DFT results

When orthorhombic mercuric oxide is calculated with GLLB-SC, the hole mass (harmonic mean over directions) is 1.501 m_e. When Ir3Mg4 (space group #166) is calculated with hybrid DFT (HSE06) (remark: doubtful: it relaxed to a cell whose proportions differ from the given one's by over 8%), the bulk modulus is 114 GPa. We ran DFT (PBEsol) on BaNa2GeSSe3 (space group Cm) and found that its mean electron mass is 0.46 m_e. When IrNiSi4 (space group #166) is calculated with DFT (PBEsol), the volume is 14 Å³/atom. When cesium tetrabromomanganate(II) (space group #139) is calculated with hybrid DFT (HSE06) (remark: not the ground state), the volume is 38 Å³/atom. Experiment gives Cs2MnBr4 (Pnma) a volume of 38.27 Å³/atom (diffraction). We ran DFT (PBEsol) on Ag2MnSiSe4 (space group I-4) and found that its energy of formation is -0.2 eV/atom. We ran DFT (r2SCAN) on RuCo2NiAl2 (space group #156) (P = 7.5 GPa) and found that its lattice constant a is 4.014 Å, its lattice constant c is 4.920 Å, its density is 8.021 g/cm³, its mean distance to the nearest neighbour is 2.422 Å, its shortest distance from Al to its first shell of neighbours is 2.443 Å and its longest distance from Al to its first shell of neighbours is 2.809 Å. We ran HSE06+BSE on carbon (space group #12) (uniaxial strain ∥ [100]: +0.5%) and found that its binding energy of the lowest direct exciton is 0.352 eV and its refractive index at 589 nm with excitons is 2.458. As measured, unstrained C (diamond, Fd-3m) has an exciton binding energy of 80 meV (free exciton) and a refractive index of 2.4195 (at 589 nm). When C10H14MgN4O8 (space group #2) (P = 3 GPa) is calculated with DFT (LDA) (remark: doubtful), the mean electron mass is 2.02 m_e. When LiNbO3-type MgTiO3 (space group R3c) (-2% biaxial strain in the (0001) plane) is calculated with hybrid DFT (HSE06), the mean electron mass is 1.65 m_e. We ran hybrid DFT (HSE06) on MoSi3C4 (space group #25) (ordered variant in Pmm2) and found that its calculated band gap is 0.0 eV. We ran MN12-SX on Mg4Cd4Te3SSe4 (space group #1) and found that its calculated band gap is 1.0 eV. When NaO2Br (space group #15) is calculated with hybrid DFT (HSE06), the calculated band gap is 3.2 eV. We ran MACE-MPA-0+D3(BJ) (machine-learned potential) on CdAl2GeO6 (space group #164) and found that its energy of formation is -2.2 eV/atom. When LiLuCl4 (space group I41/a) (+1.2% biaxial strain in the (100) plane) is calculated with DFT (r2SCAN), the energy relative to the unstrained cell is 1.562 meV/atom and the mean in-plane stress, positive in tension is 0.782 GPa. We ran DFT (PBEsol) on AgAl4 (space group #166) (uniaxial strain ∥ [1-100]: -3.6%) and found that its volume is 16 Å³/atom. We ran rMS-RPBEl on 1T-tantalum disulfide (uniaxial strain ∥ [11-20]: -0.75%) and found that its calculated band gap is 0.0 eV. When C14H4S12 (space group #2) (+2.4% biaxial (010) strain at constant perpendicular cell length) is calculated with r2SCAN+D3(BJ)-ATM, the calculated band gap is 1.3 eV. We ran DFT (PBEsol) on Cs2TiCl2Br4 (space group I4/mmm) (remark: doubtful) and found that its hole mass (harmonic mean over directions) is 1.075 m_e. When WCo4Ti5 (space group P4/mmm) is calculated with DFT (PBEsol), the energy of formation is -0.3 eV/atom. When NbCo2 (space group P63/mmc) (-4.5% biaxial strain in the (10-10) plane, other dimensions held) is calculated with hybrid DFT (HSE06) (remark: doubtful: the reference from which the result counts may be unsound), the energy relative to the unstrained cell is 60.27 meV/atom and the mean in-plane stress, positive in tension is -18.94 GPa. We ran SevenNet-l3i5 (machine-learned potential) on BaCoSn3 (space group #107) (shear strain of +1.2% between the [110] and [001] directions) and found that its energy relative to the unstrained cell is 0.159 meV/atom and its shear stress is 0.162 GPa. We ran DFT (r2SCAN) on InAl2GaP3As (space group #6) and found that its energy of formation is -0.6 eV/atom. We ran DD-r2SCANH on C4H10Se (space group #1) (+1.5% biaxial (010) strain at constant perpendicular cell length) and found that its calculated band gap is 6.7 eV.